DFT results

monoclinic Sn2Si3 (Cm, No. 8)
functional: DFT (PBEsol)
remark: doubtful
density of states within about 0.2 eV of the Fermi energy: 0.076 states/eV per atom

Cs2MgPbCl6 (Fm-3m)
functional: PET-MAD-S 1.6 (machine-learned potential)
GH: 14.69 GPa
Young's modulus (Voigt–Reuss–Hill average): 37.81 GPa
elastic constant C11: 58.49 GPa
elastic constant C12: 15.21 GPa
elastic constant C44: 11.28 GPa
Poisson's ratio (Voigt–Reuss–Hill average): 0.287

bct silicon (I4/mmm, No. 139), under an applied pressure of 2 GPa
functional: DFT (PBEsol)
remark: without LO-TO splitting
highest Γ-point phonon frequency: 548 cm-1
lab value: Si (diamond, Fd-3m) at ambient pressure: highest zone-centre phonon 521 cm⁻¹ (Raman scattering)

CdI2-type tin diselenide
functional: vdW-DF
minimum optical phonon frequency ω_min at the Γ point (imaginary modes negative): 110.7 cm-1

orthorhombic SnS (tin monosulfide) (Pnma, No. 62), -1.2% strain applied along the [001] axis
functional: MS0
volume per atom: 25.1 A^3/atom
lab value: unstrained SnS (Pnma): volume 24.54 Å³/atom (diffraction)

trigonal Ge4SnC3 (P3m1, No. 156)
functional: GFN1-xTB (tight binding)
remark: without LO-TO splitting
highest Γ-point phonon frequency: 865 cm-1

orpiment (arsenic trisulfide)
functional: rVV10
formation energy: -0.25 eV atom⁻¹
lab value: formation enthalpy -96.2 kJ/mol, or -0.199 eV/atom (orpiment, 298.15 K)

Cd4SSe2Te (Pmm2)
functional: DFT (PBEsol)
K0: 51 GPa